r2SCAN+rVV10 gives the (110) surface plane of ordered Mg₀.₂₅Cd₀.₇₅Te in P-43m, No. 215 (against: water) a semilocal ionization energy of 5.71 eV and a CBM depth below vacuum (semi-local functional) of 4.09 eV.

an optimally tuned hybrid with spin-orbit coupling gives LiGaS₂ in Pna2₁, No. 33 a calculated bandgap energy of 5.12 eV. Experimentally, it has an optical gap of 4.02 eV (at 80 K, from a Tauc plot of absorption, on a single crystal).

DFT (r2SCAN) predicts that the (130) surface plane of BaGa₂O₃S in Imm2, No. 44 has a specific surface energy of 1.06 J m⁻².

DFT (r2SCAN) gives ZrNi₃Ge₂ in C2/m, No. 12 a ρ_calc of 8.25 g/cm3, a decomposition energy (negative if stable) of 16 meV atom⁻¹, an atomization energy per atom of 5.10 eV per atom and a total DOS at the Fermi energy of 0.50 per eV per atom.